1. FeLiS2O8 (C2/m, no. 12), at 4 GPa: PBEsol0 magnetization M 0.42 μB per atom
2. zirconium silicate (ZrSiO4) (P312, no. 149): DFT (r2SCAN) calculated E_g 5.42 eV [observed: ZrSiO4 (phase not stated): band gap = 6.5 eV (approximate)]
3. B2 NbRu (Pm-3m): DFT (PBEsol) cell parameter a 3.137 Å, D_calc 10.43 g/cc, average nearest-neighbor distance ⟨d_NN⟩ 2.717 Å [observed: a = 3.176 Å (β austenite, B2, high-temperature phase)]
4. WTi (Cmmm, no. 65), -1% biaxial strain in the (001) plane: DFT (PBEsol) D(E) averaged from about 0.2 eV below to about 0.2 eV above E_F 1.374 states/eV per atom, average Fermi velocity 4.126 10⁵ m/s, E(ε) − E(0) 2.693 meV per atom, average in-plane stress (tensile positive) -2.978 GPa
5. NiSi3P4 (I-42m, no. 121), +1.5% biaxial strain in the (110) plane: DFT (PBEsol) cell parameter a 5.178 Å, lattice parameter c 10.51 Å, D_calc 3.146 g/cc, average nearest-neighbor distance ⟨d_NN⟩ 2.202 Å, minimum first-shell distance around P 2.154 Å, longest P bond length in the first coordination shell 2.305 Å [observed: unstrained NiSi3P4 (tetragonal famatinite type, I-42m): a = 5.155, c = 10.345 Å (300 K, powder XRD)]
6. GaTe, sheet: PBE+D3 (remark: without LO-TO splitting) highest Γ-point phonon frequency 284 cm-1
7. TiHfSr2O6 (P4/mmm, no. 123), +3% biaxial strain in the (110) plane: DFT (PBE) E(ε) − E(0) 24.94 meV per atom, average in-plane stress (tensile positive) 9.395 GPa
8. copper gallium oxide (CuGaO2) (R3m, no. 160), +0.5% uniaxial strain along [1-100]: DFT (PBEsol) D(E) averaged from about 0.2 eV below to about 0.2 eV above E_F 0.356 states/eV per atom, average Fermi velocity 1.793 10⁵ m/s, E(ε) − E(0) 0.022 meV per atom, axial stress under uniaxial loading (tensile positive) 0.303 GPa
9. CoFeSeTe (Pmm2, no. 25), -0.75% biaxial strain in the (001) plane: rev-vdW-DF2 cell parameter a 3.687 Å, b-axis lattice constant 3.695 Å, lattice parameter c 5.694 Å, D_calc 6.879 g/cc, average nearest-neighbor distance ⟨d_NN⟩ 2.333 Å, minimum first-shell distance around Te 2.463 Å
10. CuAu-ordered Ga0.5Al0.5N, +1.5% uniaxial strain along [001]: DFT (PBE) cell parameter a 3.152 Å, lattice parameter c 4.529 Å, D_calc 4.602 g/cc, average nearest-neighbor distance ⟨d_NN⟩ 1.926 Å, minimum first-shell distance around Ga 1.972 Å, longest Ga bond length in the first coordination shell 1.972 Å
11. TaNbCo6 (P4/mmm): LAK D(E) averaged from about 0.2 eV below to about 0.2 eV above E_F 0.577 states/eV per atom
12. CuKF2 (P4/mmm, no. 123): optB88-vdW B_0 53 GPa
13. Cd6SeTe5 (Cmmm): PET-MAD-S 1.6 (machine-learned potential) (remark: without LO-TO splitting) highest Γ-point phonon frequency 140 cm-1
14. WHf2C3 (I4/mmm, no. 139): DFT (r2SCAN) (remark: without LO-TO splitting) highest Γ-point phonon frequency 694 cm-1
15. zinc-blende beryllium selenide: DFT (PBEsol) cell parameter a 5.135 Å, D_calc 4.317 g/cc, average nearest-neighbor distance ⟨d_NN⟩ 2.223 Å, minimum distance from Be to any other atom 2.223 Å [observed: a = 5.14 Å (cF8), density = 4.315 g/cm³ (sphalerite)]
16. Sn2TiSSe5 (P3m1, no. 156), +3% uniaxial strain along [11-20]: r²SCAN+D3(BJ) cell volume per atom 24.7 Å³/atom